{"compound": "A15 V3Sn", "space_group": "Pm-3n, no. 223", "system": "(001) in-plane biaxial strain of +1%", "method": "hybrid DFT (HSE06)", "calculated Eg [eV]": 0.00, "measured": "unstrained V3Sn (Pm-3n): band gap = 0 eV (a metal, no gap)"}
{"compound": "rhombohedral BaPdCuGa", "space_group": "R3m, no. 160", "system": "(0001) in-plane biaxial strain of -3%", "method": "hybrid DFT (HSE06)", "volume per atom [Å³/atom]": 22.8}
{"compound": "trigonal BaTlO6I", "space_group": "P312, no. 149", "method": "DFT (r2SCAN)", "volume per atom [Å³/atom]": 16.8}
{"compound": "cubic double perovskite Sr2AlNbO6", "method": "WC", "volume per atom [Å³/atom]": 11.8}
{"compound": "orthorhombic Pb3ZnSTeSe2", "space_group": "Amm2, no. 38", "method": "DFT (PBEsol)", "remark": "doubtful: it relaxed to a cell whose proportions differ from the given one's by over 8%", "volume per atom [Å³/atom]": 27.9}
{"compound": "tetragonal GdSF", "space_group": "P4/nmm, no. 129", "method": "DFT (r2SCAN)", "formation energy [eV atom⁻¹]": -3.32}
{"compound": "tetragonal Pt2Ag2Zn", "space_group": "I4/mmm, no. 139", "method": "PET-OMat-S (machine-learned potential)", "B0 [GPa]": 140}
{"compound": "tetragonal TiPd2Cd", "space_group": "P4/mmm, no. 123", "method": "hybrid DFT (HSE06)", "calculated Eg [eV]": 0.00}
{"compound": "rhombohedral InGa5Sb6", "space_group": "R3, no. 146", "system": "+2% equibiaxial strain in (0001), other strain components zero", "method": "PET-OMAD-S (machine-learned potential)", "remark": "without LO-TO splitting", "maximum zone-center phonon frequency (no LO-TO splitting) [1/cm]": 200}
{"compound": "tetragonal VMnAl", "space_group": "I4mm, no. 107", "method": "DFT (r2SCAN)", "volume per atom [Å³/atom]": 12.6}
{"compound": "orthorhombic AuBiOSe", "space_group": "Cmme, no. 67", "method": "hybrid DFT (HSE06)", "calculated minimum vertical band gap [eV]": 0.905}
{"compound": "trigonal Cd5HgS6", "space_group": "P31m, no. 157", "method": "DFT (PBEsol)", "volume per atom [Å³/atom]": 24.8}
{"compound": "Fe3Cu", "space_group": "I4/mmm", "method": "DFT (r2SCAN)", "theoretical density [g/cm³]": 8.065, "mean NN distance [Å]": 2.527, "a-axis lattice constant [Å]": 3.574, "c-axis length [Å]": 7.448, "mean Fe-site bond distance (CN = 12) [Å]": 2.563}
{"compound": "cubic Ru7Co", "space_group": "Fm-3m, no. 225", "method": "hybrid DFT (HSE06)", "ν_VRH": 0.232, "polycrystalline longitudinal sound velocity [km/s]": 7.239, "S-wave velocity of the polycrystalline material [km/s]": 4.276, "ΘD (elastic) [K]": 601.5}
{"compound": "Ti2S3Te", "space_group": "P3m1", "method": "DFT-LDA", "density of states within about 0.2 eV of the Fermi energy [states/eV per atom]": 0.450}
{"compound": "orthorhombic MgPb2S3", "space_group": "Immm, no. 71", "method": "optPBE-vdW", "remark": "doubtful", "hole effective mass (harmonic mean over directions) [m_0]": 0.286}
{"compound": "tetragonal NiCuAs", "space_group": "P4/nmm, no. 129", "system": "lattice fixed to that of NiZnAs", "method": "DFT (PBEsol)", "density of states within about 0.2 eV of the Fermi energy [states/eV per atom]": 0.718, "Drude plasma energy ħω_p averaged over directions [eV]": 5.339, "unscreened plasma energy in the basal plane [eV]": 5.510, "free-carrier plasma energy in the c direction [eV]": 4.978, "ρ0λ averaged over transport directions [10⁻¹⁶ Ω m²]": 8.686, "resistivity–mean free path product in the basal plane [10⁻¹⁶ Ω m²]": 8.346}
{"compound": "rhombohedral Ti2WAl3", "space_group": "R-3m, no. 166", "method": "SevenNet-l3i5 (machine-learned potential)", "remark": "without LO-TO splitting", "maximum zone-center phonon frequency (no LO-TO splitting) [1/cm]": 579}
{"compound": "Zn4SSe2Te", "space_group": "P-4m2", "method": "WC", "remark": "doubtful: it includes the strain energy of another functional's geometry", "formation energy [eV atom⁻¹]": -0.62}
{"compound": "MgAgZn", "space_group": "P-6m2", "method": "hybrid DFT (HSE06)", "volume per atom [Å³/atom]": 17.9}
{"compound": "trigonal NiRu2", "space_group": "P-3m1, no. 164", "method": "SG4", "ΘD (elastic) [K]": 508.1}
{"compound": "trigonal Sr2MgSe3", "space_group": "P-3m1, no. 164", "system": "lattice fixed to that of Sr2MgS3", "method": "DD-r²SCANH", "calculated minimum vertical band gap [eV]": 4.300}
{"compound": "TaS", "space_group": "P63/mmc", "method": "DFT (PBEsol)", "remark": "without LO-TO splitting", "maximum zone-center phonon frequency (no LO-TO splitting) [1/cm]": 395}
{"compound": "Ba2Rh2Zn", "space_group": "R-3m", "system": "-2.4% biaxial strain in the (0001) plane", "method": "DFT (r2SCAN)", "remark": "without LO-TO splitting", "maximum zone-center phonon frequency (no LO-TO splitting) [1/cm]": 229}